Simulation summary

Task: estimate the PBEsol result for RuIrCuPt (P4mm).
Answer: lowest q = 0 optical phonon frequency ν_opt (minus sign if imaginary) 100.1 cm^-1

Task: estimate the LDA result for CdZn4Te5 (I-4m2) (uniaxial [001] strain of +1%).
Answer: unit cell dimension a 4.283 Å, length of lattice vector c 30.85 Å, crystallographic density D_x 5.938 g/cm^3, average nearest-neighbor distance 2.624 Å, shortest Te nearest-neighbour distance 2.606 Å and longest Te bond length in the first coordination shell 2.761 Å

Q: What does PBE give for Ni4AlSi (P-6m2) (fixed Ni4InSi cell)?
A: The average nearest-neighbor distance is 2.430 Å and the mean distance between the aluminum site and the 11 closest atoms is 2.592 Å.

Task: estimate the LDA result for 2H-SnS2 (P-3m1) (-0.8% biaxial strain parallel to (0001)).
Answer: V/N 21.5 Å3/atom

Task: estimate the r²SCAN result for Ta3Nb5N8 (P3m1) (-0.8% biaxial strain parallel to (0001)).
Answer: DOS within ~0.4 eV of E_F 0.073 states/eV per atom, E_strain 3.673 meV atom⁻¹ and mean biaxial stress (tension positive) -6.551 GPa

Measurements on Co (Im-3m) find a saturation moment per atom of 1.41 μB (bcc).
Task: estimate the LDA result for Co (Im-3m).
Answer: net magnetic moment μ 1.63 μ_B/atom

Q: What does SevenNet-0 (machine-learned potential) give for NaVO2 (C2/m) (-0.5% biaxial strain parallel to (001))?
A: The E_strain is 0.398 meV atom⁻¹ and the mean biaxial stress (tension positive) is -1.162 GPa.

Q: What does PET-MAD-S 1.6+D3(BJ) (machine-learned potential) give for Cs2Ca2Cl5Br (Cmmm) (remark: without LO-TO splitting)?
A: The ω_max(Γ) is 283 cm^-1.

Q: What does r²SCAN give for InGa2As3 (P3m1)?
A: The lowest q = 0 optical phonon frequency ν_opt (minus sign if imaginary) is 46.93 cm^-1.

Q: What does HSE06@PBE give for PbSrZrSnO6 (P4/mmm) (at a pressure of 7.5 GPa)?
A: The calculated smallest direct gap is 4.482 eV.

Task: estimate the PET-MAD-S 1.6 (machine-learned potential) result for YInAl2N4 (P2/m).
Answer: formation energy from the elements -1.06 eV/atom

Q: What does PBE+D3(BJ) give for TaW2MoSe8 (Pmm2) (+2% (010) biaxial strain, out-of-plane dimension fixed)?
A: The average nearest-neighbor distance is 2.556 Å, the shortest Se nearest-neighbour distance is 2.549 Å and the longest Se bond length in the first coordination shell is 2.594 Å.

Task: estimate the r²SCAN result for beta′-NbRu (uniaxial [110] strain of +0.5%).
Answer: DOS within ~0.2 eV of E_F 1.069 states/eV per atom and ⟨v_F⟩ 4.953 10⁵ m/s

Task: estimate the WC result for KInH2O2 (Amm2) (remark: doubtful: it includes the strain energy of another functional's geometry).
Answer: formation energy from the elements -1.08 eV/atom

Q: What does SevenNet-0 (machine-learned potential) give for ScCu2InO4 (P2/m) (-1% biaxial strain in the (001) plane)?
A: The V/N is 13.5 Å3/atom.

Task: estimate the MS2 result for LuGa2AlS6 (R3).
Answer: calculated energy band gap 1.52 eV

Experiment gives unstrained SrTiO3 (cubic perovskite, Pm-3m) a smallest direct gap of 3.77 eV (single crystal, 300 K, spectroscopic ellipsometry).
Q: What does PBE give for SrTiO3 (Imma) (uniaxial [100] strain of -0.5%)?
A: The calculated smallest direct gap is 2.005 eV.

Task: estimate the LDA result for Sr3NbRu2O9 (Cmmm).
Answer: net magnetic moment μ 0.11 μ_B/atom

Q: What does rev-vdW-DF2 give for ZrTaNb2N4 (P-6m2) (+1.5% uniaxial strain along [0001])?
A: The V/N is 11.1 Å3/atom.

Q: What does LDA give for hexagonal close-packed Ti?
A: The lowest q = 0 optical phonon frequency ν_opt (minus sign if imaginary) is 113.3 cm^-1.

Task: estimate the PBE result for Ta3Nb3C2N4 (Pm) (-1.5% biaxial strain parallel to (010)).
Answer: V/N 11.5 Å3/atom

Task: estimate the PBEsol result for cubic perovskite BaRuO3 (at a pressure of 4 GPa).
Answer: bulk modulus 196 GPa

Q: What does PBE give for a two-dimensional structure of Cd2AsBr (uniaxial strain of +2.4% in the sheet plane, transverse to the shortest primitive vector, no Poisson relaxation)?
A: The E_strain is 2.355 meV atom⁻¹ and the σ_2D (uniaxial, tensile positive) is 0.875 N/m.

Q: What does MACE-MPA-0 (machine-learned potential) give for HfCo2 (Fd-3m) (-1.5% biaxial strain parallel to (001))?
A: The E_strain is 4.053 meV atom⁻¹ and the mean biaxial stress (tension positive) is -3.232 GPa.

Task: estimate the PBE0 result for a two-dimensional structure of Ga6Te3Se2S (+6% uniaxial strain along the shortest lattice vector).
Answer: calculated energy band gap 2.16 eV

Task: estimate the TPSS result for TiZrO4 (P-4m2).
Answer: V/N 10.6 Å3/atom

Q: What does PBE give for CdHgZn2Te4 (Cm) (+3% axial strain along [010] at fixed cross-section) (remark: doubtful: the gap is so narrow that the bands may be inverted)?
A: The CBM effective mass is 0.03 m₀.

Q: What does PBE+D2 give for ZnSnO2 (P4mm) (remark: doubtful)?
A: The hole eff. mass (directional harmonic avg.) is 1.102 m₀.

Task: estimate the HSE06 result for Cd2SSe (P3m1) (uniaxial [0001] strain of +3%).
Answer: calculated energy band gap 1.21 eV

Q: What does GFN1-xTB (tight binding) give for Ge2Si (Imm2)?
A: The V/N is 23.5 Å3/atom.

Task: estimate the MACE-MPA-0 (machine-learned potential) result for AlScO3 (Pm-3m).
Answer: lowest q = 0 optical phonon frequency ν_opt (minus sign if imaginary) -249.2 cm^-1

Q: What does r²SCAN give for LiMn2AsO6 (Cmm2)?
A: The net magnetic moment μ is 0.60 μ_B/atom.